Calculated properties

Crystal & Space group & Theory & Result & expt. \\
\hline
TlIrRuHf & F-43m & DFT (LDA) & formation energy from the elements -0.30 eV atom⁻¹ & - \\
Ir$_4$Ti & I4/m & DFT-PBEsol & N(E) within ~0.4 eV of E$_F$ 0.693 states/eV per atom; Γ-point frequency of the computational cell's topmost phonon branch 266.0 1/cm & - \\
WN & P6$_3$/mmc & TPSS & mean atomic volume 10.1 Å3/atom & WN (P-6m2): volume 10.23 Å³/atom (diffraction) \\
Hf2NiSn3 & R-3m & DFT-PBEsol & mean atomic volume 19.5 Å3/atom & - \\